Q: What does PBEsol give for monoclinic NaMgHBr$_{2}$ (#10)?
A: The wavenumber of the lowest-lying optical phonon at the Brillouin zone centre (negative if imaginary) is 57.71 cm-1.

Q: What does AM05 give for B1 silver bromide (-0.5% isotropic strain within the (111) plane)?
A: The wavenumber of the lowest-lying optical phonon at the Brillouin zone centre (negative if imaginary) is 83.48 cm-1.

Q: What does PBE give for SnSiC2 (P-4m2) (on the lattice of GeSiC2)?
A: The wavenumber of the lowest-lying optical phonon at the Brillouin zone centre (negative if imaginary) is 232.9 cm-1, the mean electronic dielectric constant ε$_{∞}$ is 7.842, the orientationally averaged refractive index in the long-wavelength limit is 2.800 and the n$_{e}$ − n$_{o}$ is 0.037.

Q: What does PBE+D3(BJ) give for hexagonal WS$_{2}$ (tungsten disulfide) (#194) (+1.2% isotropic strain within the (0001) plane)?
A: The wavenumber of the lowest-lying optical phonon at the Brillouin zone centre (negative if imaginary) is 29.47 cm-1, the mean electronic dielectric constant ε$_{∞}$ is 11.74 and the orientationally averaged refractive index in the long-wavelength limit is 3.427.
Experiment gives unstrained WS2 (3R, R3m) an electronic permittivity of 19 (in the basal plane, 298 K, derived from reflectance at 0.83 um). Experiment gives unstrained WS2 (P63/mmc) a refractive index of 3.75 (at 1550 nm, in the basal plane, spectroscopic ellipsometry).

Q: What does PET-OMAD-S+D3(BJ) (machine-learned potential) give for monoclinic CdMgCl4 (C2/m)?
A: The wavenumber of the lowest-lying optical phonon at the Brillouin zone centre (negative if imaginary) is 69.49 cm-1.

Task: estimate the PET-OMat-S (machine-learned potential) result for trigonal SnSi$_{3}$ (#156) (in the GeSi$_{3}$ lattice).
Answer: wavenumber of the lowest-lying optical phonon at the Brillouin zone centre (negative if imaginary) 36.37 cm-1

Q: What does SevenNet-0 (machine-learned potential) give for MgZnSe2 (P3m1)?
A: The wavenumber of the lowest-lying optical phonon at the Brillouin zone centre (negative if imaginary) is 41.63 cm-1.

Q: What does LDA give for theta-CuGa$_{2}$ (+1.5% isotropic strain within the (001) plane)?
A: The wavenumber of the lowest-lying optical phonon at the Brillouin zone centre (negative if imaginary) is 75.56 cm-1.

Q: What does EAM (force field) give for rhombohedral CoNiCu$_{2}$ (#166)?
A: The wavenumber of the lowest-lying optical phonon at the Brillouin zone centre (negative if imaginary) is 90.26 cm-1.

Task: estimate the PBE result for a nanosheet of SnPtSe$_{2}$S$_{2}$ (in-plane strain: +3%, biaxial).
Answer: wavenumber of the lowest-lying optical phonon at the Brillouin zone centre (negative if imaginary) 85.90 cm-1

Task: estimate the PBE result for L10 CoPt (#123).
Answer: wavenumber of the lowest-lying optical phonon at the Brillouin zone centre (negative if imaginary) 150.2 cm-1

Q: What does MACE-MPA-0 (machine-learned potential) give for tetragonal Mg$_{2}$ZrTiO$_{6}$ (#123)?
A: The wavenumber of the lowest-lying optical phonon at the Brillouin zone centre (negative if imaginary) is -244.1 cm-1.

Q: What does MACE-MPA-0 (machine-learned potential) give for rhombohedral MnPdNi$_{2}$ (#160) (remark: not the ground state)?
A: The wavenumber of the lowest-lying optical phonon at the Brillouin zone centre (negative if imaginary) is 79.33 cm-1.

Task: estimate the PBE result for rhombohedral HgSnGeO (#160).
Answer: wavenumber of the lowest-lying optical phonon at the Brillouin zone centre (negative if imaginary) -48.14 cm-1

Q: What does r²SCAN give for scheelite thorium germanate ((001)-plane biaxial strain: +1.5%, cell clamped out of plane)?
A: The wavenumber of the lowest-lying optical phonon at the Brillouin zone centre (negative if imaginary) is 108.8 cm-1, the mean electronic dielectric constant ε$_{∞}$ is 4.127, the orientationally averaged refractive index in the long-wavelength limit is 2.031 and the n$_{e}$ − n$_{o}$ is -0.011.
Measurements on unstrained ThGeO4 (I41/amd) find a refractive index of 1.954 (at 589 nm, along c, polarizing microscope).

Q: What does LDA give for orthorhombic silicon diselenide (#72) ((100)-plane biaxial strain: +3%, cell clamped out of plane) (remark: doubtful: it relaxed to a cell whose proportions differ from the given one's by over 8%)?
A: The wavenumber of the lowest-lying optical phonon at the Brillouin zone centre (negative if imaginary) is 50.61 cm-1.

Task: estimate the GFN1-xTB (tight binding) result for GaAs (gallium arsenide) (+1% isotropic strain within the (110) plane).
Answer: wavenumber of the lowest-lying optical phonon at the Brillouin zone centre (negative if imaginary) 204.5 cm-1

Task: estimate the PBEsol result for ScInC3N6 (R3c).
Answer: wavenumber of the lowest-lying optical phonon at the Brillouin zone centre (negative if imaginary) 63.72 cm-1

Q: What does PET-OMat-S (machine-learned potential) give for tetragonal Ge$_{3}$Si (#115) (under uniaxial strain of +1% in the [001] direction)?
A: The wavenumber of the lowest-lying optical phonon at the Brillouin zone centre (negative if imaginary) is 89.34 cm-1.

Q: What does SevenNet-l3i5 (machine-learned potential) give for orthorhombic Na$_{2}$TeO$_{4}$ (sodium tellurate) (#70)?
A: The wavenumber of the lowest-lying optical phonon at the Brillouin zone centre (negative if imaginary) is 41.72 cm-1.

Task: estimate the PBE+D3 result for Be3La2P4 (P-6m2) (-0.75% biaxial strain in the (0001) plane) (remark: doubtful).
Answer: wavenumber of the lowest-lying optical phonon at the Brillouin zone centre (negative if imaginary) -39.35 cm-1

Task: estimate the GFN1-xTB (tight binding) result for 3R-molybdenum diselenide (#160) ((0001)-plane biaxial strain: -3%, cell clamped out of plane) (remark: doubtful: it relaxed to a cell whose proportions differ from the given one's by over 8%).
Answer: wavenumber of the lowest-lying optical phonon at the Brillouin zone centre (negative if imaginary) 137.0 cm-1

Q: What does PET-OMAD-S (machine-learned potential) give for a nanosheet of WMoS$_{2}$Se$_{2}$ (in-plane strain: +3.2%, biaxial)?
A: The wavenumber of the lowest-lying optical phonon at the Brillouin zone centre (negative if imaginary) is 60.38 cm-1.

Q: What does PET-OMAD-S (machine-learned potential) give for Nb3W3Zn4 (Amm2)?
A: The wavenumber of the lowest-lying optical phonon at the Brillouin zone centre (negative if imaginary) is 58.29 cm-1.

Task: estimate the PBE result for Hg3S2Se (P-3m1).
Answer: wavenumber of the lowest-lying optical phonon at the Brillouin zone centre (negative if imaginary) -114.3 cm-1

Q: What does PET-OMat-S (machine-learned potential) give for Ga5AlSb6 (Cm)?
A: The wavenumber of the lowest-lying optical phonon at the Brillouin zone centre (negative if imaginary) is 42.33 cm-1.

Task: estimate the PBEsol result for rhombohedral PbSnSSe (#160).
Answer: wavenumber of the lowest-lying optical phonon at the Brillouin zone centre (negative if imaginary) 44.99 cm-1

Q: What does SevenNet-0 (machine-learned potential) give for monoclinic Hf$_{4}$CN (#13)?
A: The wavenumber of the lowest-lying optical phonon at the Brillouin zone centre (negative if imaginary) is 53.36 cm-1.

Task: estimate the PBEsol result for α-LiAlO2 (R-3m) (-0.75% biaxial strain in the (0001) plane).
Answer: wavenumber of the lowest-lying optical phonon at the Brillouin zone centre (negative if imaginary) 263.6 cm-1, mean electronic dielectric constant ε$_{∞}$ 3.101, orientationally averaged refractive index in the long-wavelength limit 1.761 and n$_{e}$ − n$_{o}$ -0.049
Experimentally, unstrained LiAlO2 (orthorhombic, Pna21) has a refractive index of 1.615 (at 589 nm, greatest principal value).

Task: estimate the PET-OMAD-S (machine-learned potential) result for TiPtPd2Ge2 (P2/m).
Answer: wavenumber of the lowest-lying optical phonon at the Brillouin zone centre (negative if imaginary) 36.57 cm-1

Q: What does PET-OMat-S (machine-learned potential) give for hexagonal Pt$_{3}$Zn$_{3}$Sn$_{2}$ (#187)?
A: The wavenumber of the lowest-lying optical phonon at the Brillouin zone centre (negative if imaginary) is 26.71 cm-1.

Task: estimate the r²SCAN result for CuInSe2 (P-4m2).
Answer: wavenumber of the lowest-lying optical phonon at the Brillouin zone centre (negative if imaginary) 39.40 cm-1